Within an optimally tuned hybrid (PBE-based, with a spin-orbit correction), ferroelectric LiNbO3 in R3c is found to have a calculated excess of the least direct gap over the band gap, by the optimally tuned hybrid of 0.09 eV.
chalcopyrite CuBSe2 in I-42d, #122 was studied in r²SCAN with independent particles and HSE06's gap, where its spread of the onset of absorption between polarisations equals 0.02 eV and its electronic permittivity by independent particles equals 7.99.
AgZnGaTe3 in Cm, #8 (temperature: 300, mass of: Ag, mass: 63.5) was studied in Boltzmann equation in r²SCAN, with Ag's mass set to 63.5, where its mean lattice thermal conductivity at 300 K by the Boltzmann equation in r2SCAN, with one element's mass changed equals 4.02 W/(m K), its lattice thermal conductivity in its best direction at 300 K by the Boltzmann equation in r2SCAN, with one element's mass changed equals 4.48 W/(m K), its lattice thermal conductivity in its worst direction at 300 K by the Boltzmann equation in r2SCAN, with one element's mass changed equals 3.53 W/(m K), its ratio of the best direction's lattice thermal conductivity to the worst's at 300 K by the Boltzmann equation in r2SCAN, with one element's mass changed equals 1.27, its mean lattice thermal conductivity with one isotope of each element at 300 K by the Boltzmann equation in r2SCAN, with one element's mass changed equals 4.07 W/(m K) and its mean width of the phonons, as a share of their frequency, at 300 K by the Boltzmann equation in r2SCAN, with one element's mass changed equals 1.86 %.
Within r²SCAN+rVV10, the (210) rock salt lead monoselenide surface in Fm-3m, #225 is found to have a surface energy of 0.45 J/m².
Mg2ZnP2 in P3m1, #156 was studied in DFT (r2SCAN), where its calculated least direct gap equals 1.89 eV.
the (001) NiGa5 surface in I4/mcm, #140 (non-spin-polarized) was studied in DFT (r2SCAN), where its work function equals 4.76 eV.
TiFe14Al in Cmmm, #65 was studied in DFT (PBEsol), where its mean spin polarisation of a current that phonons alone scatter equals 35 %, its largest spin polarisation along any direction of a current that phonons alone scatter equals 48 %, its size of the mean spin polarisation of a current that phonons alone scatter equals 35 % and its phonon-limited resistivity at 300 K along the best direction equals 26.29 μΩ cm.
Within DFT (r2SCAN), LaPtI in P213, #198 is found to have an energy of formation of -1.17 eV per atom.
Within r²SCANh, Mg14CdZnO16 in P4/mmm, #123 is found to have an electronic permittivity of 3.13, a lowest optical vibration at Γ of 124 cm⁻¹ and a highest vibration at Γ, with the longitudinal shift of 722 cm⁻¹.
Within hybrid DFT (HSE06), Sr2ScTaO6 in P21/c, #14 is found to have a calculated least direct gap of 5.16 eV and a calculated band gap with spin-orbit coupling of 5.06 eV.
the (10-11) BaCa2Sb2 surface in P-3m1, #164 was studied in r²SCAN+rVV10, where its ionization potential equals 3.67 eV.
In experiments on Cu2ZnSiS4 (Pmn21), the volume is 18.26 Å³/atom (296 K, diffraction). Within HSEsol, wurtzite-stannite CZSiS is found to have a volume of 17.7 Å³ per atom.